Simulation summary

Ti$_{3}$HfBe$_{4}$Si$_{4}$ (space group P2/m), +1.5% shear strain between [010] and [001]; PBEsol; mean distance to the nearest neighbour 2.291 Å; shortest distance from Si to its first shell of neighbours 2.096 Å; longest distance from Si to its first shell of neighbours 2.138 Å
Au$_{2}$La (space group P6/mmm); PBEsol; density of states within about 0.2 eV of the Fermi level 0.811 states/eV per atom; mean Fermi velocity 4.621 10⁵ m/s
CoCuAl (space group P3m1); LDA (VWN); density of states within about 0.2 eV of the Fermi level 0.901 states/eV per atom; mean Fermi velocity 2.584 10⁵ m/s; spin polarisation near the Fermi level -38.58 %; largest spin moment on one atom 0.816 μB
Cd3PBi (space group Cmme); r2SCAN (remark: doubtful); density of states within about 0.2 eV of the Fermi level 0.286 states/eV per atom
α-aluminum fluoride; r2SCAN; volume 10.8 Å³ per atom; vs measured: volume 10.92 Å³/atom (diffraction)
CsB$_{2}$C$_{6}$ (space group Amm2), +1.6% uniaxial strain along [010], other dimensions held; PBE; uniaxial stress, positive in tension 5.071 GPa
1T-titanium diselenide, at 6 GPa; LDA; lowest optical phonon at the zone centre (negative if imaginary) 152.6 cm⁻¹
hafnium titanate (HfTiO$_{4}$) (space group P-4m2), at 6 GPa; LDA (remark: doubtful); electron effective mass 0.92 electron masses
ScLiS$_{2}$ (space group R-3m); r2SCAN; lowest optical phonon at the zone centre (negative if imaginary) 180.3 cm⁻¹
NbTiCrN$_{3}$ (space group P-3m1), P-3m1 order with 0% unlike pairs; MS2 (remark: doubtful: it includes the strain energy of another functional's geometry); formation energy -1.12 eV per atom
Mn$_{5}$S$_{8}$ (space group C2/m); RPBE; density of states within about 0.4 eV of the Fermi level 0.605 states/eV per atom; spin polarisation near the Fermi level 2.84 %; largest spin moment on one atom 2.333 μB
Ta$_{2}$LiRbO$_{6}$ (space group Fm-3m), at 2.5 GPa; PET-OMat-S (machine-learned potential); lowest optical phonon at the zone centre (negative if imaginary) -203.5 cm⁻¹
Ga$_{2}$Mg$_{2}$O$_{5}$ (space group P2$_{1}$/m); PBE (remark: doubtful); hole mass (harmonic mean over directions) 2.857 m_e
magnesium tin nitride (MgSnN$_{2}$) (space group R3m); PBE+D3(BJ) (remark: without LO-TO splitting); highest zone-center phonon 644 cm⁻¹
Ga3Te (space group Fm-3m); PW91; volume 23.4 Å³ per atom
Zn$_{2}$CdMg$_{2}$O$_{5}$ (space group R3m), +3% uniaxial strain along [0001], other dimensions held; mBJ; hole mass (harmonic mean over directions) 1.392 m_e
gold dioxide (AuO$_{2}$) (space group Fmmm), +3% biaxial strain in the (001) plane, other dimensions held; LAK; density of states within about 0.2 eV of the Fermi level 0.807 states/eV per atom; mean Fermi velocity 2.443 10⁵ m/s
GaInO$_{3}$ (space group Cm), +2% uniaxial strain along [001]; LDA; volume 11.8 Å³ per atom; vs measured: unstrained GaInO3 (P63/mmc): volume 11.42 Å³/atom (diffraction)
MgLaLuO4 (space group I4mm); PBEsol; formation energy -3.17 eV per atom
Sn$_{2}$CdMgO$_{6}$ (space group R3), +4.5% uniaxial strain along [0001]; r2SCAN; lattice constant a 5.348 Å; lattice constant c 15.08 Å; density 6.270 g/cm³; mean distance to the nearest neighbour 2.076 Å; shortest distance from O to its first shell of neighbours 2.046 Å; longest distance from O to its first shell of neighbours 2.259 Å
CsCNS (space group Pnma), +2.4% shear strain between [010] and [001]; PBEsol (remark: doubtful); hole mass (harmonic mean over directions) 4.213 m_e
Sn$_{2}$SbI (space group P3m1); SCAN; volume 37.8 Å³ per atom
Hf$_{3}$Ge$_{3}$N$_{8}$ (space group C2); HSE06@PBE; theoretical band gap 3.02 eV
hexagonal WO3 (space group P6/mmm); PBEsol (remark: doubtful: it includes the strain energy of another functional's geometry); formation energy -2.16 eV per atom; vs measured: WO3 (P21/c): formation enthalpy -2.1839 eV/atom (298 K, yellow form)